{"compound": "Ti3VRu8Ni4", "space_group": "I4/mmm, no. 139", "method": "PET-OMat-S (machine-learned potential)", "shear modulus (Hill average) [GPa]": 97.22, "Young's modulus (Hill average) [GPa]": 254.8, "highest zone-centre vibration of the computed cell [cm⁻¹]": 256.7, "energy of mixing from VRu2Ni and TiRu2Ni in the P4/mmm structure [meV/atom]": -1.807, "Poisson's ratio (Hill average)": 0.311, "longitudinal speed of sound in a polycrystal [km/s]": 6.042}
{"compound": "BaAu5", "space_group": "P6/mmm, no. 191", "system": "(10-10) facet, slab thickness = 12.0 Å", "method": "DFT-PBEsol", "work function [eV]": 4.73}
{"compound": "Ti2S3", "space_group": "R-3, no. 148", "system": "substitutional antimony on the sulfur site, 1/18 substitution", "method": "TM", "density of states within about 0.4 eV of the Fermi level [states/eV per atom]": 0.635}
{"compound": "ordered PbS0.2Se0.8", "space_group": "I4/m, no. 87", "method": "rSCAN", "mean electron effective mass [m_e]": 0.15}
{"compound": "hexagonal FeGe", "space_group": "P6/mmm", "system": "Nb substituting for Ge (site 2 of 2), 1 in 18", "method": "DFT-PBEsol", "density of states within about 0.4 eV of the Fermi level [states/eV per atom]": 0.834, "spin polarisation near the Fermi level [%]": -52.07, "net spin moment of the cell [μB]": 21.07, "largest spin moment on one atom [μB]": 1.469}
{"compound": "BaHg2", "space_group": "Imma, no. 74", "system": "(110) facet, slab thickness = 8.6 Å", "method": "WC", "work function [eV]": 1.58}
{"compound": "ZrPt4S5Se5", "space_group": "Cm", "system": "sheet, 2 layers", "method": "SCAN+rVV10", "remark": "doubtful", "electron affinity [eV]": 4.94}
{"compound": "W2V2S5Se3", "space_group": "P3m1, no. 156", "system": "substitutional phosphorus on the sulfur site (site 1 of 5), 6.67% P substitution", "method": "rVV10", "density of states within about 0.4 eV of the Fermi level [states/eV per atom]": 0.275, "spin polarisation near the Fermi level [%]": -17.20, "net spin moment of the cell [μB]": 2.689, "largest spin moment on one atom [μB]": 0.828}
{"compound": "ordered Al0.75Ga0.25B2", "space_group": "Fmmm, no. 69", "method": "DFT-PBEsol", "density of states within about 0.4 eV of the Fermi level [states/eV per atom]": 0.133, "energy of mixing from AlB2 and GaB2 in the P6/mmm structure [meV/atom]": 11.59}
{"compound": "CsRb3Pd2H4", "space_group": "Amm2, no. 38", "method": "DFT-HSE06", "calculated band gap [eV]": 1.64}
{"compound": "TiV3", "space_group": "Fm-3m, no. 225", "system": "neutral vanadium antisite on the titanium site, 32-atom simulation cell", "method": "DFT (LDA)", "density of states within about 0.4 eV of the Fermi level [states/eV per atom]": 1.804}
{"compound": "BaZn2Sb2", "space_group": "P-3m1, no. 164", "system": "(10-11) facet, slab thickness = 10.5 Å", "method": "HSE12s", "calculated band gap [eV]": 0.78}
{"compound": "ScGe", "space_group": "Pnma, no. 62", "system": "(001) facet, slab thickness = 5.4 Å", "method": "DFT-HSE06", "calculated band gap [eV]": 0.00}
{"compound": "Sn2Ge7Si3", "space_group": "Cm", "system": "Al substituting for Sn (next to 3 Ge and 1 Si), 1 in 6", "method": "DFT-PBEsol", "substitution energy [eV]": -0.12}
{"compound": "ZnCd7S2Se4Te2", "space_group": "Imm2, no. 44", "method": "DFT-HSE06", "mean distance from Zn to its 4 nearest neighbours [Å]": 2.527}
{"compound": "CrRh8", "space_group": "I4/mmm", "system": "neutral Rh vacancy (next to 2 Cr and 10 Rh), 27-atom cell", "method": "DFT-PBEsol", "density of states within about 0.4 eV of the Fermi level [states/eV per atom]": 1.178}
{"compound": "Ga3PAsSb", "space_group": "Pm, no. 6", "system": "substitutional silicon on the gallium site (site 6 of 6), 1/12 substitution", "method": "DFT-r2SCAN", "lattice constant a [Å]": 5.653, "lattice constant b [Å]": 4.130, "lattice constant c [Å]": 12.19, "mean distance from the doped site to its 4 nearest neighbours [Å]": 2.412, "change in volume per atom [%]": -0.040}
{"compound": "Ir2PtNiAl4", "space_group": "P4mm, no. 99", "method": "BLYP", "remark": "doubtful: it includes the strain energy of another functional's geometry", "formation energy [eV/atom]": -0.84}
{"compound": "Na4Ag2SbBi", "space_group": "Amm2", "system": "neutral Bi-on-Na antisite (site 2 of 2), 32-atom cell", "method": "DFT-PBEsol", "calculated gap between filled and empty levels [eV]": 0.124}
{"compound": "Mg2Rh", "space_group": "I4/mcm", "system": "Cd substituting for Mg, 1 in 16", "method": "DFT-r2SCAN", "substitution energy [eV]": 0.27}
{"compound": "SrGeF6", "space_group": "R-3m, no. 166", "system": "(11-20) facet, slab thickness = 3.6 Å", "method": "DFT-r2SCAN", "ionization energy [eV]": 9.56}
{"compound": "La2Y2Sn2O", "space_group": "I4/mmm, no. 139", "method": "DFT-r2SCAN", "lattice constant a [Å]": 4.688, "lattice constant c [Å]": 17.18, "density [g/cm³]": 6.236, "mean distance to the nearest neighbour [Å]": 2.785, "mean distance from Sn to its 9 nearest neighbours [Å]": 3.328}
{"compound": "rocksalt GaP", "system": "neutral phosphorus antisite on the gallium site, 32-atom simulation cell", "method": "DFT-r2SCAN", "density of states within about 0.4 eV of the Fermi level [states/eV per atom]": 0.407}
{"compound": "Rh5Zn4Si", "space_group": "P4/mmm, no. 123", "system": "(101) facet, slab thickness = 11.6 Å", "method": "HISS", "density of states within about 0.2 eV of the Fermi level [states/eV per atom]": 0.270}
{"compound": "ScPtZn", "space_group": "P-62m", "method": "DFT (LDA)", "volume [Å³/atom]": 16.5}
{"compound": "Ca3Pt4Zn7", "space_group": "P-1, no. 2", "system": "substitutional magnesium on the zinc site (next to 3 Pt and 5 Zn), 1/14 substitution", "method": "SevenNet-0 (machine-learned potential)", "substitution energy [eV]": -0.14}
{"compound": "YCu2Ga2", "space_group": "P4/nmm, no. 129", "system": "(100) facet, slab thickness = 6.1 Å", "method": "DFT-r2SCAN", "surface energy [J/m2]": 1.47}
{"compound": "GdScGe", "space_group": "I4/mmm", "method": "DFT-PBEsol", "lattice constant a [Å]": 4.193, "lattice constant c [Å]": 15.55, "density [g/cm³]": 6.678, "mean distance to the nearest neighbour [Å]": 2.930, "shortest distance between two atoms [Å]": 2.868, "expt.": "a = 4.256, c = 15.524 Å (powder X-ray diffraction)"}
{"compound": "Cd2Zn3S4Se", "space_group": "Imm2, no. 44", "system": "(010) facet, slab thickness = 7.9 Å", "method": "DFT-HSE06", "electron affinity [eV]": 3.66}
{"compound": "Ta3V2Pd", "space_group": "Cmmm", "method": "DFT (LDA)", "remark": "doubtful: it includes the strain energy of another functional's geometry", "energy of mixing from V5Pd and Ta5Pd in the Cmmm structure [meV/atom]": 11.74}
{"compound": "MgZrN2", "space_group": "I41/amd, no. 141", "system": "(110) facet, slab thickness = 4.7 Å", "method": "PET-OMAD-S (machine-learned potential)", "surface energy [J/m2]": 2.88}
{"compound": "Y4SiGeS2", "space_group": "I-4m2, no. 119", "system": "(100) facet, slab thickness = 11.3 Å", "method": "DFT-HSE06", "calculated band gap [eV]": 0.00}